DFT results

Ba3PtO4 [I4/mmm]
functional: DFT-PBEsol
calculated energy band gap: 1.68 eV

Zr2Hf3Ir [R-3m]
functional: DFT-HSE06
density of states N(E) averaged over approximately EF ± 0.2 eV: 0.855 states/eV per atom

Sr2H3Br [P-3m1], fixed Ba2H3Br cell
functional: BLYP
softest optical mode frequency at q = 0 (negative if unstable): -103.0 cm^-1

Nb3TiC4 [Cmmm]
functional: DFT-PBEsol
remark: without LO-TO splitting
highest optical phonon frequency at Γ: 705 cm^-1

Au2MgSiTe4 [I-4]
functional: DFT-r2SCAN
volume: 30.5 A^3/atom

Zn2SnGeN4 [I-4], ε_[001] = +0.5%, uniaxial
functional: DFT-HSE06
calculated energy band gap: 2.01 eV

VMo2Mn [F-43m]
functional: vdW-DF3-opt2
softest optical mode frequency at q = 0 (negative if unstable): 206.8 cm^-1

SrMg2Bi2 [P-3m1]
functional: r²SCAN+SOC
calculated minimum direct band gap: 0.523 eV

Rb2HgSe [Fm-3m]
functional: mBEEF
direction-averaged hole mass mh (harmonic mean): 0.987 m_e

Ag5Sn [P-62m], (0001) in-plane biaxial strain of +2%
functional: DFT-HSE06
remark: without LO-TO splitting
highest optical phonon frequency at Γ: 152 cm^-1

V3AgCu [I4mm]
functional: MS-B86bl
formation energy: 0.08 eV/atom

AcRhH6 [R-3m], -3% biaxial strain in the (0001) plane, other dimensions held
functional: DFT-r2SCAN
remark: without LO-TO splitting
highest optical phonon frequency at Γ: 2028 cm^-1

SrAlPdGe2 [I-4m2]
functional: DFT-HSE06
calculated energy band gap: 0.00 eV

SO2 [Aea2], external pressure of 2 GPa
functional: rev-vdW-DF2
remark: without LO-TO splitting
highest optical phonon frequency at Γ: 1225 cm^-1
lab value: SO2 (Aea2) at ambient pressure: highest zone-centre phonon 1322 cm⁻¹ (infrared absorption)

Cd7Sn [Fm-3m]
functional: rVV10
formation energy: 0.02 eV/atom

antiperovskite Sc3InN [Pm-3m]
functional: DFT-r2SCAN
remark: without LO-TO splitting
highest optical phonon frequency at Γ: 476 cm^-1

RbAsS2 [Cc], (010) in-plane biaxial strain of -1%
functional: DFT-r2SCAN
static relative permittivity: 7.0

Ga2Al3PBi4 [R3m], on the lattice of Ga2Al3PSb4
functional: DFT-PBEsol
remark: without LO-TO splitting
highest optical phonon frequency at Γ: 431 cm^-1

ScCu2 [P6/mmm], fixed ScZn2 cell
functional: DFT-r2SCAN
density of states N(E) averaged over approximately EF ± 0.2 eV: 0.699 states/eV per atom
average Fermi velocity: 4.540 10⁵ m/s
polarization-averaged intraband plasma energy: 5.438 eV
in-plane Drude plasma frequency: 5.976 eV
intraband plasma frequency ωp (E ∥ c): 4.157 eV
mean ρ0 × λ over crystal directions: 9.648 10⁻¹⁶ Ω m²

TaPd2 [I4/mmm]
functional: optB88-vdW
calculated energy band gap: 0.00 eV

TiZrTaSe6 [P3m1]
functional: PET-OMat-S (machine-learned potential)
remark: doubtful: it includes the strain energy of another functional's geometry
formation energy: -1.05 eV/atom

wurtzite InN [P63mc], -4.5% biaxial strain in the (10-10) plane, other dimensions held
functional: DFT-r2SCAN
mean nearest-neighbour distance: 2.099 Å
shortest center-to-vertex distance in the In coordination polyhedron: 2.099 Å
d_max from In to its first coordination shell: 2.111 Å

BaSnS3 [R-3c]
functional: DFT-HSE06
softest optical mode frequency at q = 0 (negative if unstable): -26.44 cm^-1

Y3Sc2InN6 [P2/m]
functional: DFT-PBEsol
direction-averaged hole mass mh (harmonic mean): 0.377 m_e
G_Hill: 121.6 GPa
Young's modulus E in the Hill approximation: 297.5 GPa
maximum zone-centre phonon frequency ω_max of the modelled cell: 620.7 cm^-1
mixing energy relative to Sc5InN6 and Y5InN6 in the P2/m structure: 55.97 meV atom⁻¹
polycrystalline Poisson's ratio ν (Hill average): 0.223

Ir5Al3 [Cmmm]
functional: PET-OMat-S (machine-learned potential)
formation energy: -0.60 eV/atom

CeFeGe3 [I4mm], ε_[001] = +2%, uniaxial
functional: DFT-HSE06
density of states N(E) averaged over approximately EF ± 0.2 eV: 0.398 states/eV per atom
strain energy Es: 3.499 meV atom⁻¹
uniaxial normal stress (compression negative): 3.145 GPa

Ba2ZrTiSe6 [Fm-3m]
functional: MACE-MPA-0 (machine-learned potential)
volume: 27.6 A^3/atom

PtNiS4 [P2/m]
functional: vdW-DF-cx
remark: doubtful: it relaxed to a cell whose proportions differ from the given one's by over 8%
density of states N(E) averaged over approximately EF ± 0.2 eV: 0.384 states/eV per atom

Nb4V2CN5 [P3m1]
functional: DFT-r2SCAN
phonon-limited in-plane resistivity ρab at 300 K: 23.18 uOhm cm
300 K lattice-scattering resistivity along c: 62.45 uOhm cm
λ: 0.285
electronic mean free path at T = 300 K: 7.577 nm

Rb2KTeH [P4/mmm]
functional: DFT-r2SCAN
direction-averaged hole mass mh (harmonic mean): 0.842 m_e

Mn2FeNi [Pmm2], at 4 GPa
functional: DFT-r2SCAN
volume: 10.1 A^3/atom

CuAgSiSe3 [P21]
functional: DFT-PBEsol
formation energy: -0.24 eV/atom